First-principles data

- Mg$_2$Sc$_2$Pd in I4/mmm: r²SCAN lattice constant a 3.325 Å, lattice constant c 19.18 Å, density 3.835 g/cm³, mean distance to the nearest neighbour 2.932 Å
- MgSO4 in Cmcm, at 7.5 GPa: r²SCAN lattice constant a 5.125 Å, lattice constant b 7.637 Å, lattice constant c 6.154 Å, density 3.319 g/cm³, mean distance to the nearest neighbour 1.548 Å, shortest distance from S to its first shell of neighbours 1.444 Å [experiment: MgSO4 (Cmcm): a = 5.169, b = 7.868, c = 6.467 Å (4 K, diffraction, on the paper's own axes); MgSO4 (Cmcm) at ambient pressure: density 2.93 g/cm³]